Formula & Space group & System & Functional & Remark & Highest zone-center phonon [cm-1] & experiment \\
\hline
ordered CdS$_{0.2}$Se$_{0.8}$ & I$\bar{4}$m2 & - & Stillinger-Weber (force field) & without LO-TO splitting & 366 & - \\
Tl$_6$WO$_{12}$ & R$\bar{3}$ & - & PET-OMAD-S (machine-learned potential) & without LO-TO splitting & 784 & - \\
B2 CoFe & Pm$\bar{3}$m & under biaxial strain of +2.4% in the (110) plane, other dimensions fixed & MACE-MPA-0 (machine-learned potential) & without LO-TO splitting & 218 & - \\
Tl$_2$MgF$_4$ & I4/mmm & - & HSEsol & without LO-TO splitting & 465 & - \\
V$_7$Ru & Im$\bar{3}$m & - & PBEsol & without LO-TO splitting & 300 & - \\
In$_3$Ga$_2$P$_3$As$_2$ & R3m & - & MACE-MPA-0 (machine-learned potential) & without LO-TO splitting & 341 & - \\
wurtzite GaAs & P63mc & +3% biaxial strain in the (11-20) plane & PET-OMAD-S+D3(BJ) (machine-learned potential) & without LO-TO splitting & 255 & GaAs (P63mc): highest zone-centre phonon = 267 cm⁻¹ (nanostructure, Raman scattering at room temperature) \\
Mo$_2$Ge & P$\bar{3}$1m & - & PBEsol & without LO-TO splitting & 324 & - \\
Mg2PtO4 & Cmmm & - & MACE-MPA-0 (machine-learned potential) & without LO-TO splitting & 558 & - \\
Rb$_2$TeCl$_2$Br$_4$ & I4/m & - & revPBE0 & without LO-TO splitting & 260 & - \\
Mg$_4$ZnCdS$_6$ & C2/m & - & r2SCAN & without LO-TO splitting & 379 & - \\
Ca$_2$CoO$_3$ & P$\bar{3}$m1 & lattice fixed to that of Ca$_2$MnO$_3$ & PBEsol & without LO-TO splitting & 478 & - \\